First-principles data

When PdCu (Pm-3m) is measured, the resistivity is 5.48 μΩ cm (polycrystal, 295 K, resistometry). When PdCu (space group P6̄m2) is calculated with r2SCAN, the resistivity from phonons at 300 K (in the basal plane) is 3.321 μΩ cm, the resistivity from phonons at 300 K (along c) is 4.000 μΩ cm, the electron-phonon coupling constant λ is 0.136 and the electrons' mean free path at 300 K is 25.91 nm. In the lab, TaN (P-62m) shows a resistivity of 128 μΩ cm (ε). When TaN (space group P-62m) is calculated with PBEsol, the resistivity from phonons at 300 K (in the basal plane) is 10.88 μΩ cm, the resistivity from phonons at 300 K (along c) is 11.03 μΩ cm, the electron-phonon coupling constant λ is 0.114 and the electrons' mean free path at 300 K is 33.44 nm. We ran r2SCAN on HfNb₃C₂N₂ (space group P3m1) and found that its resistivity from phonons at 300 K (in the basal plane) is 68.22 μΩ cm, its resistivity from phonons at 300 K (along c) is 76.92 μΩ cm, its electron-phonon coupling constant λ is 0.756 and its electrons' mean free path at 300 K is 2.336 nm. When V₂MoAl (space group P4₂/mmc) is calculated with PBEsol (remark: doubtful), the resistivity from phonons at 300 K (in the basal plane) is 123.7 μΩ cm, the resistivity from phonons at 300 K (along c) is 168.2 μΩ cm, the electron-phonon coupling constant λ is 1.586 and the electrons' mean free path at 300 K is 0.765 nm. When ScPt₆In (space group P4/mmm) is calculated with r2SCAN, the resistivity from phonons at 300 K (in the basal plane) is 17.14 μΩ cm, the resistivity from phonons at 300 K (along c) is 19.80 μΩ cm, the electron-phonon coupling constant λ is 0.312 and the electrons' mean free path at 300 K is 8.387 nm. When ZnLaRu2Ge2 (space group P4mm) (on the lattice of MgLaRu2Ge2) is calculated with r2SCAN, the resistivity from phonons at 300 K (in the basal plane) is 82.14 μΩ cm, the resistivity from phonons at 300 K (along c) is 78.87 μΩ cm, the electron-phonon coupling constant λ is 0.528 and the electrons' mean free path at 300 K is 3.494 nm. We ran r2SCAN on ZrAl₂Si (space group I4̄m2) and found that its resistivity from phonons at 300 K (in the basal plane) is 27.78 μΩ cm, its resistivity from phonons at 300 K (along c) is 60.79 μΩ cm, its electron-phonon coupling constant λ is 0.247 and its electrons' mean free path at 300 K is 12.58 nm. We ran r2SCAN on Au₃Al (space group P6̄m2) and found that its resistivity from phonons at 300 K (in the basal plane) is 12.57 μΩ cm, its resistivity from phonons at 300 K (along c) is 10.50 μΩ cm, its electron-phonon coupling constant λ is 0.343 and its electrons' mean free path at 300 K is 14.48 nm. We ran r2SCAN on LaIrGe₂Si (space group I4mm) and found that its resistivity from phonons at 300 K (in the basal plane) is 26.46 μΩ cm, its resistivity from phonons at 300 K (along c) is 19.43 μΩ cm, its electron-phonon coupling constant λ is 0.387 and its electrons' mean free path at 300 K is 8.767 nm. When Ni₂GaSb (space group P6̄m2) (cell parameters taken from Ni₂SnSb) is calculated with r2SCAN, the resistivity from phonons at 300 K (in the basal plane) is 8.787 μΩ cm, the resistivity from phonons at 300 K (along c) is 24.15 μΩ cm, the electron-phonon coupling constant λ is 0.393 and the electrons' mean free path at 300 K is 8.533 nm. We ran PBEsol on TiVNi (space group I4mm) (cell parameters taken from TiNbNi) and found that its resistivity from phonons at 300 K (in the basal plane) is 78.38 μΩ cm, its resistivity from phonons at 300 K (along c) is 72.91 μΩ cm, its electron-phonon coupling constant λ is 0.721 and its electrons' mean free path at 300 K is 1.902 nm. We ran PBEsol on MoRuP (space group P6̄2m) (remark: doubtful) and found that its resistivity from phonons at 300 K (in the basal plane) is 112.0 μΩ cm, its resistivity from phonons at 300 K (along c) is 111.8 μΩ cm, its electron-phonon coupling constant λ is 0.949 and its electrons' mean free path at 300 K is 1.439 nm.